First-principles data

iron bromide FeBr2 (space group C2/m, No. 12), using the MnBr2 cell parameters by PBEsol+DMFT → maximum long-time d-shell magnetic moment in the paramagnetic phase 3.890 Bohr magnetons, largest instantaneous d-shell moment m_inst 3.905 Bohr magnetons
silver cobalt iodide AgCoI4 (space group C2, No. 5) by HSE06 (remark: doubtful: the run may have ended in a false, metastable or unconverged electronic or spin state) → calculated bandgap energy 0.0 eV
Cl1 F3 Ti1 (space group Pm-3m, No. 221) by LAK (remark: doubtful: the run may have ended in a false, metastable or unconverged electronic or spin state) → net magnetic moment μ 0.1 μ_B/atom
Ta5W2 intermetallic (space group C2/m, No. 12) by HSE06 → DOS within ~0.2 eV of E_F 0.702 states/eV per atom
Fe2PtNiN (space group P4/mmm), at 10 GPa by TM → DOS within ~0.2 eV of E_F 0.697 states/eV per atom, spin polarization ratio near the Fermi energy -67.18 %, largest on-site spin moment 2.657 Bohr magnetons
strontium nickel fluoride Sr2NiF6 (space group Cmce, No. 64) by HSE06 → net magnetic moment μ 0.2 μ_B/atom
Au6Sn5 intermetallic (space group C2/c, No. 15), (001)-plane biaxial strain: +0.75% by PET-OMat-S (machine-learned potential) → strain energy 0.435 meV per atom, average in-plane stress (tensile positive) 0.390 GPa
C2 La3 Si2 (space group I4/mmm, No. 139) by PBEsol+SOC → DOS within ~0.2 eV of E_F 0.702 states/eV per atom
lithium zinc phosphide Li4ZnP2 (space group R-3m, No. 166) by r²SCAN → heat of formation -0.7 eV atom⁻¹
RhNiAgIn3 intermetallic (space group Amm2, No. 38), (001)-plane biaxial strain: -1% by r²SCAN → longest center-to-vertex distance in the Ni coordination polyhedron 2.785 Å, strain perpendicular to the (001) plane 1.008 %
Sc4AgZn2In intermetallic (space group R-3m, No. 166) by SOGGA → calculated bandgap energy 0.0 eV
Hf2MnCdC (space group P4/mmm) by r²SCAN (remark: doubtful: a missing or small moment may come from starting with too little spin, or none) → average volume per atom 16 Å^3/atom
tin oxide SnO2 (space group C2/m, No. 12) by MACE-MPA-0 (machine-learned potential) → average volume per atom 13 Å^3/atom [experiment: SnO2 (P42/mnm): volume 11.91 Å³/atom (diffraction)]
potassium thallium bromide KTlBr2 (space group R-3m, No. 166) by SOGGA11-X → calculated bandgap energy 5.6 eV
Bi2 Ga7 P2 Sb3 (space group R3m, No. 160), pressure: 2 GPa by PET-MAD-S 1.6 (machine-learned potential) → average volume per atom 26 Å^3/atom
sodium zinc iodide NaZnI3 (space group C2/m, No. 12) by HSE06 → calculated direct band gap 3.623 eV, optical transition energy (median) 7.346 eV